Simulation summary

* KNa<sub>2</sub>TaTe<sub>4</sub> (space group I-42m, #121): r²SCAN+rVV10 volume 33.5 Å³/atom
* PdAuZnGa (space group P4/nmm, #129), (100) face: RPBE C adsorption energy (RPBE) 3.68 eV
* Ga6Co2Pr (space group P4/mmm): DFT (r2SCAN) (remark: 4f moments left out) net magnetization 0.18 μ_B/atom
* CsNdTi2O6 (space group P4/mmm): DFT (r2SCAN) (remark: 4f moments left out) net magnetization 0.00 μ_B/atom
* SnS doped to 10^20.4 cm⁻³ with thallium and grown at 300 °C with the anion chemical potential a fraction 1 of the way from the anion-poor to the anion-rich limit: VASP (PBEsol with hybrid band edges) log₁₀(p/cm⁻³) 20.40
* NaCl-type uranium nitride, spin-paired calculation: DFT-PBE volume 14.3 Å³/atom [experiment: UN (Fm-3m): volume = 14.62 Å³/atom (diffraction)]
* Mg<sub>2</sub>PtF<sub>2</sub> (space group P-3m1, #164): DFT (r2SCAN) E<sub>form</sub> -2.34 eV atom⁻¹
* fluorite-type PtGa2 (space group Fm-3m): DFT (r2SCAN) calculated bandgap energy 0.00 eV [experiment: band gap = 0 eV (CaF2 type, a metal, no gap)]